1. Cd6SSe5 (P3m1): LDA formation energy per atom -0.51 eV/atom
2. cobalt nickel silicide (Co3NiSi8) (Cmmm), -1.5% biaxial strain in the (001) plane: MACE-MPA-0 (machine-learned potential) energy difference ΔE with respect to the unstrained lattice 6.562 meV atom⁻¹, mean in-plane stress (negative in compression) -5.510 GPa
3. Ba2CoSe2O6Cl2 (Pnnm), -1% uniaxial strain along [010]: PBEsol maximum site-projected spin moment 2.540 μB, energy difference ΔE with respect to the unstrained lattice 0.216 meV atom⁻¹, uniaxial tensile stress (negative in compression) -0.325 GPa
4. WMo3S7Se (P3m1), -1% biaxial strain in the (0001) plane: r2SCAN+rVV10 orientationally averaged effective hole mass (harmonic average) 1.140 m_0, energy difference ΔE with respect to the unstrained lattice 3.333 meV atom⁻¹, mean in-plane stress (negative in compression) -2.953 GPa
5. W2Ta2Se7Te (Pm): optB88-vdW density of states within about 0.4 eV of the Fermi energy 0.459 states/eV per atom
6. V4CN3 (Pm-3m), on the lattice of Ti4CN3: PET-OMat-S (machine-learned potential) G_VRH 132.6 GPa, Hill-averaged Young's modulus 322.2 GPa, elastic stiffness c11 344.8 GPa, elastic stiffness c12 110.0 GPa, elastic stiffness c44 143.8 GPa, isotropic Poisson ratio (VRH) 0.215
7. lithium bismuth selenide (Li3BiSe3) (R3c): PBE0 calculated direct gap Eg,dir 3.916 eV
8. ordered Mg0.25Zn0.75Se (P3m1), +1.5% biaxial strain in the (0001) plane: LDA volume 23.0 Å3/atom
9. CsCl-type AlRu: PBEsol density of states within about 0.2 eV of the Fermi energy 0.797 states/eV per atom, average vF 5.551 10⁵ m/s, G_VRH 114.3 GPa, Hill-averaged Young's modulus 292.2 GPa, elastic stiffness c11 335.9 GPa, elastic stiffness c12 160.8 GPa; vs experiment: shear modulus = 106 GPa (polycrystal, experimental column of Table 8), Young's modulus = 267 GPa (B2)
10. Al3P2As (P3m1), +3.38% shear strain between [11-20] and [1-100]: LDA orientationally averaged effective hole mass (harmonic average) 0.320 m_0, energy difference ΔE with respect to the unstrained lattice 3.804 meV atom⁻¹, σ_shear 1.738 GPa
11. GdN (Fm-3m), -4.5% biaxial strain in the (001) plane: PBE calculated VBM–CBM gap 0.00 eV; vs experiment: GdN (Fm-3m): band gap = 0.95 eV (film, 95 nm, optical absorption)
12. Mn-Ni-Pd compound Mn4Ni3Pd (Im-3m), on the lattice of Mn4Zn3Pd: LDA total magnetic moment per atom 0.00 μB per atom
13. In3Li5O4 (P2): r2SCAN density of states within about 0.4 eV of the Fermi energy 0.120 states/eV per atom
14. iron cobalt manganese oxide (FeCoMn4O8) (F-43m): PBE+U formation energy per atom -1.83 eV/atom
15. Ir3In (Pm-3m): AM05 min. optical phonon freq. at Γ (imag. as negative) 101.2 cm-1
16. rutile VO2 (P4_2/mnm), -1.2% biaxial strain in the (110) plane: PET-OMat-S (machine-learned potential) (remark: doubtful: it relaxed to a cell whose proportions differ from the given one's by over 8%) volume 10.1 Å3/atom; vs experiment: unstrained VO2 (P42/mnm): volume = 9.77 Å³/atom (diffraction)